With revPBE, we obtain for a 2D sheet of HfSnSiGeTe8 (remark: doubtful) an ionization potential of 4.6 eV.
With DFT (LDA), we obtain for V2Se5 (space group Pbam) (pressure: 3 GPa) a mean density of states in a window of roughly ±0.4 eV centred on EF of 0.841 states/eV per atom, a degree of spin polarisation around EF of 0.18 % and a highest spin moment of any atom of 0.027 Bohr magnetons.
Calculations on Mg3ZnSe4 (space group R-3m) with DFT-PBEsol yield an elastic stiffness c13 of 39.73 GPa, an elastic stiffness c33 of 127.8 GPa, an elastic stiffness c44 of 40.68 GPa, an isotropic Poisson ratio (VRH) of 0.252, a longitudinal sound velocity vl (polycrystalline) of 5.095 km/s and a speed of sound (shear waves, polycrystal) of 2.934 km/s.
With DFT-HSE06, we obtain for Sr3Ru2O7 (space group I4/mmm) a highest spin moment of any atom of 1.433 Bohr magnetons.
Calculations on BVO4 (space group Cmmm) with DFT-PBEsol yield a mass density of 4.260 g/cc, a nearest-neighbor distance averaged over all atoms of 1.725 angstrom, an a of 5.933 angstrom, a lattice constant c of 2.535 angstrom and an average nearest-neighbor distance at the 6-coordinate B site of 1.749 angstrom.
Calculations on CdI2-type HfSe2 with HSE03 yield a calculated minimum direct energy gap of 2.034 eV. Measurements on HfSe2 (P-3m1) find a smallest direct gap of 2.02 eV (1T, reflectivity).
With DFT-r2SCAN, we obtain for TiO2 (space group Fd-3m) a mean atomic volume of 24 Å3/atom. Experimentally, TiO2 (P42/mnm) has a volume of 10.39 Å³/atom (300 K, diffraction).
With DFT-PBE, we obtain for GeS (space group R3m) ((0001) plane strained biaxially by +0.75%) a calculated electronic band gap of 0.6 eV. In experiments on unstrained GeS (phase not stated), the band gap is 1.65 eV (direct).
With DFT (LDA), we obtain for ScIn2GaO6 (space group R3) (-2% biaxial strain in the (0001) plane) (remark: doubtful) a hole effective mass mh* harmonically averaged over directions of 1.713 m_e.
With DFT-PBEsol, we obtain for Zr3CN2 (space group P-3m1) ((11-20) plane strained biaxially by -0.75%) a perpendicular strain ε⊥ along the (11-20) normal of 0.487 %.
With DFT-PBE, we obtain for PbHfO3 (space group P4mm) (remark: doubtful: it includes the strain energy of another functional's geometry) an energy relative to the Pm-3m phase of -27.51 meV per atom.
Calculations on ordered MnGa0.5Al0.5Ge (space group P4mm) ((110) plane strained biaxially by -1.6%) with MACE-MPA-0 (machine-learned potential) yield a mean atomic volume of 15 Å3/atom.
With DFT-PBE, we obtain for Hf3NbFe8 (space group P3m1) a mean density of states in a window of roughly ±0.4 eV centred on EF of 1.025 states/eV per atom, a degree of spin polarisation around EF of -8.47 % and a highest spin moment of any atom of 1.761 Bohr magnetons.
Calculations on BN (space group F-43m) with DFT-PBEsol yield a mean atomic volume of 6 Å3/atom. In the lab, it shows a volume of 5.91 Å³/atom (diffraction).
With DFT-PBE, we obtain for Li2Co3B2 (space group Pbam) a calculated band gap on the k-point mesh, which may exceed the true gap (0 if below 0.1 eV) of 0.00 eV.
With PBE+D3, we obtain for GaAl2N3 (space group Cm) (Cm ordering, 50% unlike pairs) (remark: doubtful: it includes the strain energy of another functional's geometry) an E − E(Cm order, 44% unlike pairs) of -4.093 meV per atom.
With EAM (force field), we obtain for AgCu (space group P4/mmm) (ε_[001] = -1.5%, uniaxial) a total energy per atom referenced to zero strain of 0.813 meV per atom and a σ (uniaxial, tension positive) of -1.169 GPa.
Calculations on 4H-ZnSe (space group P63mc) (+1.2% biaxial strain in the (0001) plane) with Stillinger-Weber (force field) yield a mean atomic volume of 23 Å3/atom. When unstrained ZnSe (F-43m) is measured, the volume is 22.55 Å³/atom (diffraction).
With RPBE, we obtain for Tl3AsSe2S (space group Cm) an electron effective mass m* of 0.64 m_e.
Calculations on CuF2 (space group Pbca) (+1% uniaxial strain along [100]) with HSEsol yield a magnetic moment per atom of 0.0 Bohr magnetons per atom.
With DFT-PBE, we obtain for Hf4ZrFeAs9 (space group P4/n) a magnetic moment per atom of 0.1 Bohr magnetons per atom.
Calculations on GaBNP (space group P-6m2) with r²SCAN+D4 yield a mean atomic volume of 17 Å3/atom.
With LDA+SOC, we obtain for BaSn (space group Cmcm) a mean density of states in a window of roughly ±0.2 eV centred on EF of 0.409 states/eV per atom and a ⟨vF⟩ of 3.250 10⁵ m/s.
Calculations on ScAlO3 (space group R3c) (-1% uniaxial strain along [1-100]) with MACE-MPA-0+D3(BJ) (machine-learned potential) yield a total energy per atom referenced to zero strain of 0.935 meV per atom and a σ (uniaxial, tension positive) of -3.010 GPa.